## monoclinic MoSi3C4 (No. 8), -3% [001] uniaxial strain, lateral dimensions fixed
PBE results
energy relative to the unstrained cell: 12.62 meV/atom
uniaxial stress, positive in tension: -12.12 GPa

## hexagonal In2GaAlO6 (No. 187)
PBEsol results
formation energy: -2.10 eV per atom

## orthorhombic Ru4RhCo3 (No. 25)
PBEsol results
longest distance from Co to its first shell of neighbours: 2.649 Å

## tetragonal ScGa2AlN4 (No. 111)
GLLB-SC results
calculated band gap: 4.30 eV

## trigonal GaAlAsSb (No. 156)
r2SCAN results
lowest optical phonon at the zone centre (negative if imaginary): 64.66 cm⁻¹

## B1 KBr
PET-OMAD-S (machine-learned potential) results
volume: 35.1 Å³ per atom
measured: volume 35.94 Å³/atom (diffraction)

## AsI3, isolated sheet, biaxially strained in plane by +2%
r2SCAN results
ionization potential: 6.59 eV

## orthorhombic RuIrCo (No. 44), -2.4% strain applied along the [001] axis
PBE results
density of states within about 0.2 eV of the Fermi level: 1.130 states/eV per atom
mean Fermi velocity: 3.877 10⁵ m/s
spin polarisation near the Fermi level: -19.44 %
largest spin moment on one atom: 0.913 μB
energy relative to the unstrained cell: 12.28 meV/atom
uniaxial stress, positive in tension: -12.77 GPa